Calculated properties

Task: estimate the DFT (PBE) result for Pb3GeS2Te2 [P4/mmm].
Answer: mean atomic volume 29.8 A^3/atom

Task: estimate the PBE+D3(BJ) result for ordered MoS1.5Te0.5 [P3m1] (biaxially strained by -4.5% in the (0001) plane) (remark: doubtful: the gap is so narrow that the bands may be inverted).
Answer: conduction-band effective mass 0.47 m₀

Q: What does DFT-LDA give for strontium selenogallate [Cccm]?
A: The calculated Eg^dir is 1.783 eV.

Q: What does DFT (PBE) give for carborundum [P3m1]?
A: The mean atomic volume is 10.5 A^3/atom.
When SiC (R3m) is measured, the volume is 10.36 Å³/atom (diffraction).

Task: estimate the DFT (PBEsol) result for LaYAl2O6 [Imm2].
Answer: density ρ 5.952 g/cm3, ⟨dNN⟩ 1.983 Å, lattice parameter a 5.296 Å, unit cell dimension b 7.480 Å, unit-cell parameter c 5.321 Å and mean distance between the yttrium site and the 5 closest atoms 2.326 Å

Task: estimate the MACE-MPA-0 (machine-learned potential) result for La2YLuO6 [P21/c] (+3% biaxial strain in the (001) plane).
Answer: elastic strain energy 18.75 meV/atom and mean in-plane normal stress in the tension-positive convention 6.345 GPa

Task: estimate the PET-OMat-S (machine-learned potential) result for Na2Ca2AsSb [P4mm] (remark: without LO-TO splitting).
Answer: highest phonon wavenumber at q = 0 (without LO–TO splitting) 216 cm^-1

Task: estimate the r2SCAN meta-GGA result for gallium(III) nitride.
Answer: calculated energy band gap 2.30 eV
In the lab, it shows a band gap of 3.42 eV (wurtzite, 300 K).

Q: What does DFT (PBEsol) give for SrCd2As2 [P-3m1] (+3% [1-100] uniaxial strain) (remark: without LO-TO splitting)?
A: The highest phonon wavenumber at q = 0 (without LO–TO splitting) is 166 cm^-1.

Q: What does DFT (PBEsol) give for Pb4SnS4Te [R3m] (+3% [010] uniaxial strain)?
A: The mean atomic volume is 26.9 A^3/atom.

Q: What does GW (G₀W₀@PBE) give for ordered W0.5Mo0.5Se2 [P-6m2] (biaxially strained by -1.2% in the (0001) plane) (remark: doubtful)?
A: The calculated Eg^dir is 1.796 eV.
As measured, unstrained W0.5Mo0.5Se2 (alloy, P63/mmc) has a smallest direct gap of 1.56 eV (optical absorption at room temperature).

Task: estimate the DFT (PBE) result for Ge2HfSnO6 [P4/mmm].
Answer: conduction-band effective mass 0.30 m₀

Task: estimate the DFT (PBE) result for TbNi4As2 [P42/mnm].
Answer: lattice parameter a 7.244 Å and unit-cell parameter c 3.782 Å

Task: estimate the HSE06 hybrid DFT result for ordered Ba0.5Ca0.5Mg2P2 [P2/m] (at the lattice parameters of BaCaMg4As4).
Answer: calculated energy band gap 1.96 eV

Task: estimate the DFT (PBE) result for Ga2NAs [P-4m2].
Answer: lattice parameter a 3.647 Å, unit-cell parameter c 5.152 Å, density ρ 5.535 g/cm3, ⟨dNN⟩ 2.166 Å, minimum first-shell distance around Ga 2.090 Å and distance from gallium to the furthest atom in its first coordination sphere 2.090 Å

Task: estimate the DFT (PBEsol) result for Ta5N6 [P63/mcm] (biaxially strained by +1.5% in the (10-10) plane).
Answer: mean atomic volume 11.1 A^3/atom
Measurements on unstrained Ta5N6 (P63/mcm) find a volume of 10.92 Å³/atom (diffraction).

Q: What does RPBE+SOC give for a sheet of WMo2S6 (+1.2% biaxial strain in its plane)?
A: The hole conductivity effective mass (directional harmonic mean) is 0.778 m₀.

Task: estimate the PBE+D3(BJ) result for ordered AlP0.25As0.75 [P-4m2].
Answer: elastic stiffness coefficient c13 56.48 GPa, elastic stiffness coefficient c33 114.3 GPa, elastic stiffness coefficient c44 56.07 GPa, Poisson's ratio (Hill) 0.261, empirical Vickers hardness estimate 6.523 GPa and longitudinal sound velocity vl (polycrystalline) 6.262 km/s

Q: What does PET-OMAD-S (machine-learned potential) give for AgAlSeTe [Cc]?
A: The mean atomic volume is 26.9 A^3/atom.

Task: estimate the PET-MAD-S 1.6 (machine-learned potential) result for ZrSiCSn [P3m1].
Answer: elastic stiffness coefficient c11 123.6 GPa, elastic stiffness coefficient c12 75.98 GPa, elastic stiffness coefficient c13 56.15 GPa, elastic stiffness coefficient c33 297.5 GPa and elastic stiffness coefficient c44 -133.7 GPa

Q: What does revPBE give for an ultrathin sheet of BiSbSTe2 (isotropic in-plane strain of +0.5%)?
A: The elastic strain energy is 0.425 meV/atom and the average in-plane stress σ2D (+ tensile, − compressive) is 0.404 N/m.

Task: estimate the r2SCAN meta-GGA result for TiTaNbC3 [I4mm] (+1% [110] uniaxial strain).
Answer: density of electronic states g(E) within roughly 0.2 eV on either side of the Fermi level 0.316 states/eV per atom, elastic strain energy 2.005 meV/atom and uniaxial tensile stress (negative in compression) 6.056 GPa

Q: What does DFT-LDA give for CsKGe2Br6 [Pm]?
A: The calculated Eg^dir is 3.048 eV.

Q: What does MS2 give for InLiSe [P4/mmm] (remark: doubtful: it includes the strain energy of another functional's geometry)?
A: The formation energy from the elements is -0.49 eV atom⁻¹.